Simulation summary

We ran HSE06 on La4PtO8 (Cmmm) and found that its calculated lowest direct band-gap energy E_dir is 3.546 eV.

When Zn₃HgCd₆S₂Te₈ (P1) is calculated with PBEsol, the calculated lowest direct band-gap energy E_dir is 0.428 eV.

We ran evGW0@PBEsol on ScGe₂SbTe₅ (P3m1) and found that its calculated lowest direct band-gap energy E_dir is 0.661 eV.

When SrRuO3 (P21/m) is calculated with HSE06, the calculated lowest direct band-gap energy E_dir is 1.505 eV, the shear modulus (VRH average) is 74.12 GPa, the E_Hill is 189.5 GPa, the Voigt-Reuss-Hill Poisson ratio ν_VRH is 0.278, the polycrystalline longitudinal sound velocity is 6.171 km/s and the polycrystalline transverse sound velocity is 3.421 km/s. In experiments on SrRuO3 (Pnma), the shear modulus is 60.1 GPa (sound velocities), the Young's modulus is 161 GPa (sound velocities), the Poisson's ratio is 0.343 (polycrystal, 97% dense, ultrasonic pulse-echo), the longitudinal speed of sound is 6.312 km/s (polycrystal, 295 K, experimental column of Table IV) and the transverse speed of sound is 3.083 km/s (polycrystal, 295 K, experimental column of Table IV).